Computed values

## LaRu2SiAs (I4mm), pressure: 4 GPa
DFT-HSE06 results
remark: without LO-TO splitting
highest Γ-point phonon frequency: 389 cm⁻¹

## BaPbLu4O8 (Amm2)
DFT-PBEsol results
transverse sound velocity vt of the polycrystalline aggregate: 2.135 km s⁻¹
Debye temperature from elastic constants: 293.0 K

## CaMgSi2Ge (Pm)
PET-OMAD-S (machine-learned potential) results
bulk modulus B: 48 GPa

## SrHfO3 (Cmcm), (001) plane strained biaxially by -2%
DFT-r2SCAN results
strain energy Es: 10.25 meV per atom
average in-plane stress (tensile positive): -6.028 GPa

## Hf4ZrTiN4 (P2/m)
DFT-HSE06 results
calculated band gap Eg: 0.00 eV

## Nb3IrPd2 (P4/mmm)
DFT-r2SCAN results
ΔEf: -0.42 eV per atom

## Mg2C3 (C2/m)
PET-MAD-S 1.6 (machine-learned potential) results
mean atomic volume: 10.9 Å³ per atom

## Sr2HfSe4 (I4/mmm)
MVS results
remark: doubtful
average electron effective mass: 0.25 m0

## zincblende MgSe, (001) plane strained biaxially by +3%, remaining dimensions unchanged
DFT-r2SCAN results
strain energy Es: 14.75 meV per atom
average in-plane stress (tensile positive): 2.824 GPa

## TaNb2AsBi2 (Imm2)
DFT-PBEsol results
remark: without LO-TO splitting
highest Γ-point phonon frequency: 241 cm⁻¹

## Au2CuSbSe4 (I-42m), pressure: 0.5 GPa
DFT-PBEsol results
N(E) within ~0.2 eV of EF: 0.460 states/eV per atom

## FePd (I4_1/amd)
DFT-HSE06 results
mean atomic volume: 14.1 Å³ per atom

## V2Cu3 (I4/mmm)
MACE-MPA-0 (machine-learned potential) results
ΔEf: 0.11 eV per atom

## Ti3Mo (Immm)
PET-OMAD-S (machine-learned potential) results
bulk modulus B: 120 GPa

## NaScGeBr3Cl3 (P1)
DFT-PBEsol results
remark: doubtful
average electron effective mass: 4.64 m0

## CdAs2 (I4_122), (001) plane strained biaxially by -3%
DFT (LDA) results
calculated band gap Eg: 0.00 eV
observed: unstrained CdAs2 (I4122): band gap 1.0 eV (approximate value, crystalline)

## Ag2ZnSiS4 (I-4), +1.6% uniaxial strain along [110], other dimensions held
DFT-HSE06 results
calculated minimum direct band gap: 2.909 eV
strain energy Es: 1.624 meV per atom
uniaxial tensile stress (negative in compression): 1.518 GPa
observed: unstrained Ag2ZnSiS4 (Pc): optical gap 3.28 eV (at an unstated temperature, by diffuse reflectance spectroscopy)

## Y2In2Se5S (Cm), ε_[001] = -1.5%, uniaxial
DD-RSH-CAM results
calculated minimum direct band gap: 1.498 eV

## Cu3In2GaO6 (C2/m)
DFT-r2SCAN results
remark: doubtful
mean κ_lat (T = 300 K): 19.68 W m⁻¹ K⁻¹
κl,avg (300 K, no isotope scattering): 19.92 W m⁻¹ K⁻¹

## MoRu5 (P-62m)
DFT-HSE06 results
N(E) within ~0.2 eV of EF: 0.617 states/eV per atom

## AgHg2InSe4 (I-42m)
DFT-PBEsol results
elastic modulus C44: 21.27 GPa
isotropic Poisson ratio (VRH): 0.375
speed of sound (longitudinal, polycrystalline): 3.218 km s⁻¹
transverse sound velocity vt of the polycrystalline aggregate: 1.439 km s⁻¹
Debye temperature from elastic constants: 159.0 K

## Ba2LiO2Br (R-3m)
r²SCAN+D4 results
remark: without LO-TO splitting
highest Γ-point phonon frequency: 818 cm⁻¹

## Sn3SiGe4 (Cm), pressure: 1 GPa
DFT-PBEsol results
remark: without LO-TO splitting
highest Γ-point phonon frequency: 338 cm⁻¹

## Ti4N5 (I4/m)
r²SCAN+SOC results
mean atomic volume: 10.2 Å³ per atom